First-principles data

compound, symmetry, case, measured, functional, remark, cell volume per atom [Å3/atom]
TiCoSi, P4/nmm, at 10 GPa, -, r2SCAN+rVV10, -, 12.4
orthorhombic Ni3Nb, Pmmn, -, volume = 12.32 Å³/atom (diffraction), r2SCAN, -, 12.0
cubic Zn2Mn6CN, Fm-3m, -, -, mBEEF, -, 12.6
tetragonal Co5Fe4, I4/mmm, -, -, EAM (force field), -, 11.3
Zn3WN4, I-42m, -, -, PBEsol, -, 12.0
tetragonal Mn2LuSi2, I4/mmm, -, -, LDA+U, -, 14.3
MoReS3Se, P3m1, -, -, r2SCAN+rVV10, -, 18.3
monoclinic Zn4Au4Y2CaSr, C2/m, +2.4% biaxial strain in the (001) plane, -, HSE06, -, 23.3
tetragonal CoNbTiSi2, I-4m2, at 5 GPa, -, SevenNet-0 (machine-learned potential), -, 14.7
rhombohedral ScNa2O6Cl, R-3, -, -, SCAN+rVV10, -, 9.9
trigonal Zn2Au2YMg, P-3m1, -, -, r2SCAN+D3(BJ)-ATM+SOC, -, 18.5
Fe3GaSi2, P6/mmm, +1.6% biaxial strain in the (0001) plane, -, PET-OMat-S (machine-learned potential), -, 13.8
rhombohedral Al3InPSb3, R3m, -2% uniaxial strain along [11-20], -, PBEsol, -, 27.9
monoclinic Zn2HgCdS4, Cm, -, -, SevenNet-0 (machine-learned potential), -, 23.3
cubic Ba3GeS5, P-43m, -, "Ba3GeS5 (Pnma): volume = 27.49 Å³/atom (296 K, diffraction)", mBEEF, -, 32.4
hexagonal Au3CuBa4, P-6m2, -, -, PET-OMAD-S (machine-learned potential), -, 37.7
MgPb5SSe5, P2/m, +4.5% biaxial strain in the (001) plane, -, PBEsol, -, 27.7
tetragonal ZrCaP, P4/nmm, -, -, r2SCAN+rVV10, -, 21.9
Ga2Al3P2As3, R3m, -, -, PET-MAD-S 1.6 (machine-learned potential), -, 21.9
rhombohedral Zr3S2Se4, R3, at 1 GPa, -, GFN1-xTB (tight binding), doubtful: it relaxed to a cell whose proportions differ from the given one's by over 8%, 23.0
monoclinic NbSrP2O8, C2/m, -, -, PET-OMat-S (machine-learned potential), -, 14.3
monoclinic VHfSi2O7, C2, at 4.5 GPa, -, r2SCAN, -, 11.3
trigonal Ga2InAsSb2, P3m1, -2.4% biaxial strain in the (0001) plane, -, r2SCAN, -, 27.9
orthorhombic Cu3Ag, Cmmm, -, -, PET-OMat-S (machine-learned potential), -, 13.4
WPtAu, P4/nmm, -, -, r2SCAN, -, 16.2
monoclinic Al6InSb3As4, C2/m, at 8 GPa, -, HSEsol, -, 18.9
trigonal TiSi2C3, P3m1, -, -, PBEsol, -, 11.2
layered hexagonal MoMgN2, -, -1% uniaxial strain along [0001], "unstrained MoMgN2 (P63/mmc): volume = 9.68 Å³/atom (298 K, diffraction)", PET-OMat-S (machine-learned potential), -, 9.7
tetragonal In2MgGeN4, I-42m, -, -, PBEsol, -, 13.6
Pt2Si, I4/mmm, -, volume = 15.49 Å³/atom (diffraction), HSE06, -, 15.3
tetragonal Al4Fe5Si, P4/mmm, +1.5% biaxial strain in the (110) plane, -, HSE06, doubtful: the cell isn't fully relaxed, 12.2
monoclinic VMgO2, C2/m, +2% uniaxial strain along [100], -, HSE06, -, 9.7